Calculated properties

* Co3Pd (No. 12), -0.75% isotropic strain within the (001) plane: PBEsol density of states within about 0.2 eV of the Fermi level 1.008 states/eV per atom, spin polarisation near the Fermi level -72.29 %, largest spin moment on one atom 1.725 μB
* Li2Cl3 (No. 167): PBE density of states within about 0.2 eV of the Fermi level 1.104 states/eV per atom
* Se (No. 51), +3% isotropic strain within the (001) plane: PBE+D3(BJ) (remark: doubtful: it relaxed to a cell whose proportions differ from the given one's by over 8%) density of states within about 0.2 eV of the Fermi level 0.493 states/eV per atom, mean Fermi velocity 11.33 10⁵ m/s, energy relative to the unstrained cell 12.44 meV/atom, mean in-plane stress, positive in tension 2.820 GPa
* β1-NiZn, uniaxial strain ∥ [110]: +1%, transverse dimensions constant: PBE density of states within about 0.2 eV of the Fermi level 0.316 states/eV per atom, energy relative to the unstrained cell 0.661 meV/atom, uniaxial stress, positive in tension 2.092 GPa
* ordered Ba0.5Sr0.5PbO3 (No. 123): PBEsol (remark: doubtful) density of states within about 0.2 eV of the Fermi level 0.113 states/eV per atom
* fcc Ir: PBEsol density of states within about 0.2 eV of the Fermi level 0.895 states/eV per atom, mean Fermi velocity 8.041 10⁵ m/s, shear modulus (Hill average) 241.5 GPa, Young's modulus (Hill average) 600.9 GPa, elastic constant C11 649.6 GPa, elastic constant C12 262.4 GPa [lab value: shear modulus 221 GPa (fcc), Young's modulus 510 GPa, C11 580 GPa (single crystal, 300 K), C12 242 GPa (single crystal, 300 K)]
* V2O2Te (I41md), at 10 GPa: PBEsol density of states within about 0.2 eV of the Fermi level 0.788 states/eV per atom, largest spin moment on one atom 0.000 μB
* hexagonal close-packed Pt: PBEsol density of states within about 0.2 eV of the Fermi level 1.715 states/eV per atom, mean Fermi velocity 3.548 10⁵ m/s
* HfVS4 (P-4m2): PBE density of states within about 0.2 eV of the Fermi level 0.531 states/eV per atom, spin polarisation near the Fermi level 85.83 %, largest spin moment on one atom 1.275 μB
* MoNiCu (No. 156), cell parameters taken from CoNiCu: PBE density of states within about 0.2 eV of the Fermi level 0.926 states/eV per atom, mean Fermi velocity 4.515 10⁵ m/s
* W2IrPt (Pmm2), -0.75% biaxial strain in the (100) plane: r2SCAN density of states within about 0.2 eV of the Fermi level 0.452 states/eV per atom, mean Fermi velocity 5.559 10⁵ m/s, energy relative to the unstrained cell 3.820 meV/atom, mean in-plane stress, positive in tension -5.389 GPa
* Ag2Sn2C3 (No. 160): PBE density of states within about 0.2 eV of the Fermi level 0.247 states/eV per atom
* Li3Cd (No. 225), cell parameters taken from Li3Au: LDA density of states within about 0.2 eV of the Fermi level 0.395 states/eV per atom, mean Fermi velocity 8.192 10⁵ m/s, shear modulus (Hill average) 14.62 GPa, Young's modulus (Hill average) 39.97 GPa, elastic constant C11 55.99 GPa, elastic constant C12 46.77 GPa
* PdGeAs (No. 216): LDA density of states within about 0.2 eV of the Fermi level 0.533 states/eV per atom, mean Fermi velocity 7.278 10⁵ m/s
* TiCrC2 (No. 123): PBE (remark: doubtful) density of states within about 0.2 eV of the Fermi level 0.666 states/eV per atom, mean Fermi velocity 3.444 10⁵ m/s
* VNbCN (No. 160), -0.8% isotropic strain within the (0001) plane: WC density of states within about 0.2 eV of the Fermi level 0.423 states/eV per atom, mean Fermi velocity 4.648 10⁵ m/s
* B1 TiC, at p = 2 GPa: MS2 density of states within about 0.2 eV of the Fermi level 0.131 states/eV per atom
* NbSbBr (No. 156): AM05 density of states within about 0.2 eV of the Fermi level 0.658 states/eV per atom, mean Fermi velocity 3.630 10⁵ m/s
* SnCdTe2 (No. 166), cell parameters taken from PbCdTe2: LDA density of states within about 0.2 eV of the Fermi level 0.285 states/eV per atom, mean Fermi velocity 6.534 10⁵ m/s
* W2MoGe3Si3 (No. 8), [001] axis strained uniaxially by +0.75%: PBE density of states within about 0.2 eV of the Fermi level 0.151 states/eV per atom, energy relative to the unstrained cell 0.999 meV/atom, uniaxial stress, positive in tension 2.837 GPa
* WMnS2Se2 (No. 156): PBE density of states within about 0.2 eV of the Fermi level 0.375 states/eV per atom, spin polarisation near the Fermi level 61.41 %, largest spin moment on one atom 1.520 μB
* TiNiSi2 (No. 123), -1.5% isotropic strain within the (001) plane: PBE density of states within about 0.2 eV of the Fermi level 0.505 states/eV per atom, energy relative to the unstrained cell 4.964 meV/atom, mean in-plane stress, positive in tension -4.176 GPa
* CaC2-type LaC2, [001] axis strained uniaxially by +0.8%: r2SCAN density of states within about 0.2 eV of the Fermi level 0.333 states/eV per atom, mean Fermi velocity 7.445 10⁵ m/s, energy relative to the unstrained cell 1.140 meV/atom, uniaxial stress, positive in tension 2.604 GPa
* Ag3In4Sb (No. 6): r2SCAN density of states within about 0.2 eV of the Fermi level 0.344 states/eV per atom
* MnPtGe (No. 194): r2SCAN density of states within about 0.2 eV of the Fermi level 0.437 states/eV per atom, spin polarisation near the Fermi level -16.17 %, largest spin moment on one atom 4.003 μB
* Ni3Cu5 (No. 10): PBEsol (remark: doubtful) density of states within about 0.2 eV of the Fermi level 0.875 states/eV per atom
* LiReSbBi (No. 139): PBE density of states within about 0.2 eV of the Fermi level 0.708 states/eV per atom, spin polarisation near the Fermi level 5.08 %, largest spin moment on one atom 0.146 μB
* TlGaBi2 (No. 123): r²SCAN+rVV10 density of states within about 0.2 eV of the Fermi level 0.565 states/eV per atom
* LuNiC2 (Amm2): PBE density of states within about 0.2 eV of the Fermi level 0.276 states/eV per atom, mean Fermi velocity 3.915 10⁵ m/s, Drude plasma energy (mean over directions) 3.265 eV, resistivity times mean free path, ρλ (mean over directions) 20.76 10⁻¹⁶ Ω m²
* L12 Ni3Ga: r2SCAN density of states within about 0.2 eV of the Fermi level 0.598 states/eV per atom, mean Fermi velocity 3.101 10⁵ m/s, spin polarisation near the Fermi level -61.31 %, largest spin moment on one atom 0.339 μB
* ordered Hf0.5Ti0.5N (No. 164): PBEsol (remark: doubtful) density of states within about 0.2 eV of the Fermi level 0.331 states/eV per atom
* Hg3SeTe2 (No. 21): LDA density of states within about 0.2 eV of the Fermi level 0.033 states/eV per atom